Calculated properties

With HSE12, we obtain for NbRh2 (space group Fd-3m) (cell parameters taken from NbCo2) a calculated band gap of 0.0 eV.
Calculations on Sr4In4AsP3 (space group Pm) (cell parameters taken from Ba4In4AsP3) with hybrid DFT (HSE06) yield a calculated band gap of 0.0 eV.
With DFT-PBEsol, we obtain for CuFe2Si (space group Fm-3m) a volume of 11 Å³/atom.
Calculations on a sheet of PbFI (+1% uniaxial strain in its plane, at right angles to a shortest lattice vector) with N12-SX yield a calculated smallest direct gap of 3.665 eV, an energy relative to the unstrained cell of 0.165 meV/atom and a uniaxial stress, positive in tension of 0.460 N/m.
Calculations on GeBr4 (space group I-42m) (at 6 GPa) with HSE06+D3 yield a volume of 26 Å³/atom. In experiments on GeBr4 (P21/c) at ambient pressure, the volume is 34.68 Å³/atom (93 K, diffraction).
With DFT (r2SCAN), we obtain for AuGaS2 (space group P4_2/m) an elastic constant C33 of 64.96 GPa, an elastic constant C44 of 5.46 GPa, a Poisson's ratio (Hill average) of 0.233, a longitudinal speed of sound in a polycrystal of 1.873 km/s, a transverse speed of sound in a polycrystal of 1.105 km/s and an elastic Debye temperature of 119.2 K.
With DFT (LDA), we obtain for Ru2CoPt4Al (space group P4/mmm) (remark: not the ground state) a density of states within about 0.2 eV of the Fermi level of 1.208 states/eV per atom, a spin polarisation near the Fermi level of -20.17 % and a largest spin moment on one atom of 1.670 μB.
Calculations on KNaZn3O4 (space group Cm) (biaxial ε∥ = +1.5%, (001) plane) with hybrid DFT (HSE06) yield a calculated smallest direct gap of 2.856 eV.
Calculations on Sr3MnBi2O9 (space group P-3m1) with CHGNet 0.3.0 (machine-learned potential) yield a volume of 15 Å³/atom.
With hybrid DFT (HSE06), we obtain for TaAg (space group P4/nmm) (on the lattice of TaPd) a density of states within about 0.2 eV of the Fermi level of 0.689 states/eV per atom and a mean Fermi velocity of 4.819 10⁵ m/s.
With hybrid DFT (HSE06), we obtain for PbZn4S3Se2 (space group R3m) a calculated smallest direct gap of 2.010 eV and a hole mass (harmonic mean over directions) of 0.503 m_e.
Calculations on Nb4Ru4CN3 (space group P-1) with DFT-PBEsol yield a formation energy of -0.6 eV/atom.
Calculations on Cd8S6TeSe (space group Pm) with DFT (r2SCAN) yield an onset of strong absorption (10 per μm) of 3.057 eV, a reflectance at 589 nm of 20.16 %, a refractive index at 589 nm of 2.592, an extinction coefficient at 589 nm of 0.291, a refractive index at 193 nm of 2.172 and an extinction coefficient at 193 nm of 1.477.
Calculations on Bi2Te3O10 (space group C2/c) (-2.25% biaxial strain in (001), no Poisson relaxation) with hybrid DFT (HSE06) yield a calculated band gap of 3.9 eV.
Calculations on Ti2Ru2In (space group P4/mbm) with PET-OMat-S (machine-learned potential) yield a bulk modulus of 147 GPa.
Calculations on NbZnGa (space group P6_3/mmc) with PET-OMat-S (machine-learned potential) yield a formation energy of -0.1 eV/atom.